DFT-HSE06 predicts that full-Heusler Co2MnSi has a mean atomic volume of 11.0 Å^3/atom. In experiments on it, the volume is 11.09 Å³/atom (diffraction).

vdW-DF-cx predicts that chalcopyrite CuGaSe2 has a mean atomic volume of 21.8 Å^3/atom. In experiments on it, the volume is 21.76 Å³/atom (293 K, diffraction).

BLYP predicts that α-Bi has a mean atomic volume of 42.7 Å^3/atom. Measurements on it find a volume of 35.39 Å³/atom (diffraction).

DFT-HSE06 predicts that Pb3O4 [P42/mbc] has a mean atomic volume of 18.9 Å^3/atom. In the lab, Pb3O4 (P42/mbc) shows a volume of 18.20 Å³/atom (293 K, diffraction).

PBE0 gives BaLa2In2S7 [Pbam] a mean atomic volume of 24.7 Å^3/atom.

revTPSS gives vysotskite (PdS) a mean atomic volume of 17.2 Å^3/atom. In experiments on PdS (P42/m), the volume is 17.07 Å³/atom (diffraction).

B3LYP predicts that Tl2BiP2S7 [#15] (remark: it relaxed far from the starting structure) has a mean atomic volume of 30.8 Å^3/atom. Experimentally, it has a volume of 25.30 Å³/atom (175 K, diffraction).

LAK gives YPtSb [F-43m] a mean atomic volume of 24.7 Å^3/atom. In experiments on it, the volume is 23.05 Å³/atom (diffraction).

PET-OMATPES (a learned potential that was trained on r²SCAN), at its own relaxed structure and not DFT's predicts that Nb5Si3 [#140] has a mean atomic volume of 16.2 Å^3/atom. Experiment gives Nb5Si3 (I4/mcm) a volume of 16.03 Å³/atom (diffraction).

revPBE gives NbMn2 Laves phase a mean atomic volume of 13.5 Å^3/atom.

vdW-DF2 predicts that UB4 [#127] has a mean atomic volume of 10.4 Å^3/atom. Experiment gives it a volume of 9.96 Å³/atom (diffraction).

PBE0 gives Re3B [Cmcm] a mean atomic volume of 12.2 Å^3/atom. As measured, it has a volume of 12.21 Å³/atom (diffraction).